First-principles data

ZrS2I2 in P-1, biaxial ε∥ = +1.5%, (001) plane by ωB97X -> calculated minimum direct band gap 6.848 eV
BaPb4S5 in Immm by SOGGA -> calculated minimum direct band gap 1.020 eV
Cu6SnWSe8 in F-43m by TPSSh -> calculated minimum direct band gap 0.851 eV
h-boron nitride, +1.5% strain applied along the [1-100] axis by SCAN -> calculated minimum direct band gap 3.990 eV [measured: BN (hexagonal (layered), P63/mmc): smallest direct gap = 6.42 eV (film, 300 K, photocurrent excitation spectroscopy)]
C2H12B2N2 in P21/c, 6 GPa by HSE06+D3 -> calculated minimum direct band gap 7.982 eV
As2S2Se in R-3m, in the unit cell of Sc2S2Se by HSE06+D3(BJ) -> calculated minimum direct band gap 1.209 eV, hole effective mass (harmonic mean over directions) 0.493 mₑ
C16H11ClO in P1, +1.5% strain applied along the [010] axis by HSE06+D3(BJ) -> calculated minimum direct band gap 3.080 eV, hole effective mass (harmonic mean over directions) 2.866 mₑ
TaNbO5 in Cm, applied [001]–[010] shear of +1.5% by HSE06 -> calculated minimum direct band gap 4.541 eV, strain energy per atom 0.288 meV/atom, τ 0.340 GPa
PbHgSSe in Cm by AM05 (remark: doubtful: the gap is so narrow that the bands may be crossed or inverted) -> calculated minimum direct band gap 0.870 eV
Rb2Ag2ZrSe4 in C222 by PBE0 -> calculated minimum direct band gap 3.687 eV, median optical transition energy E_med 6.964 eV
Nb2Co2SiGe in P-4m2 by DD-r²SCANH -> calculated minimum direct band gap 1.760 eV
ScInN2 in R-3m by HSE06 -> calculated minimum direct band gap 3.642 eV
silver aluminium oxide in Pna21, +1.5% strain applied along the [010] axis by HSE06 -> calculated minimum direct band gap 2.674 eV, median optical transition energy E_med 10.01 eV
silver tetrathioarsenate in Pmn21, 1 GPa by HSE06 -> calculated minimum direct band gap 1.746 eV
K4Li2AlGaP4 in I222, at 2 GPa by PBE0 -> calculated minimum direct band gap 3.492 eV
C4H8N10O8 in P-1 by DD-r²SCANH -> calculated minimum direct band gap 5.426 eV
C12H6Se6 in C2/c by PBEsol+D3(BJ) -> calculated minimum direct band gap 0.911 eV
α-tin(II) selenide in Pnma, applied [010]–[001] shear of +2.25% by r²SCANh -> calculated minimum direct band gap 1.552 eV [measured: unstrained SnSe (orthorhombic (GeS-type, Pnma)): smallest direct gap = 1.07 eV (single crystal, 20 K, photoreflectance)]
Li2HgSiS2Se2 in Fmm2 by HSE06 -> calculated minimum direct band gap 2.549 eV, arithmetic mean of the Voigt and Reuss shear moduli 18.78 GPa, Hill-averaged Young's modulus 48.75 GPa, polycrystalline Poisson's ratio ν (Hill average) 0.298, polycrystalline longitudinal elastic wave velocity vl 3.881 km/s, vt (polycrystal) 2.083 km/s
sulfur(IV) oxide in Aea2, 1 GPa by GW (G0W0 from r²SCAN) -> calculated minimum direct band gap 7.215 eV
BaMg2Si2O7 in C2/c, +2% strain applied along the [100] axis by HSE06 -> calculated minimum direct band gap 6.496 eV, hole effective mass (harmonic mean over directions) 5.173 mₑ
rubidium calcium trichloride in P4/mbm by PBE0 -> calculated minimum direct band gap 7.330 eV
Ba2Lu2O5 in Ima2 by HSE06 -> calculated minimum direct band gap 3.813 eV
C2H4N2S2 in P21/c by r2SCAN -> calculated minimum direct band gap 2.493 eV
silver orthothiophosphate in Pmn21, -2.4% strain applied along the [010] axis by HSE06 -> calculated minimum direct band gap 2.216 eV [measured: unstrained Ag3PS4 (Pmn21): optical gap = 2.43 eV (at room temperature, by diffuse reflectance)]
LiCd2InSe4 in I-42m, +3% biaxial strain in the (001) plane by PBEsol -> calculated minimum direct band gap 0.999 eV
strontium zirconium oxide in Cmcm, 5 GPa by HSE06 -> calculated minimum direct band gap 5.197 eV
Mg2YTaO6 in R3 by r²SCAN+rVV10 -> calculated minimum direct band gap 4.981 eV
Rb2PdH6 in Fm-3m, biaxial ε∥ = +0.5%, (001) plane by GW (G0W0 from r²SCAN) -> calculated minimum direct band gap 6.185 eV
C8H12S4 in P-1, 3 GPa by r²SCAN+D3(BJ) -> calculated minimum direct band gap 1.617 eV
FeBiTe in P21/c, in the unit cell of FeSbTe by HSE06 -> calculated minimum direct band gap 1.005 eV
Sr3Mg2P4 in C2/m by HSE06 -> calculated minimum direct band gap 0.527 eV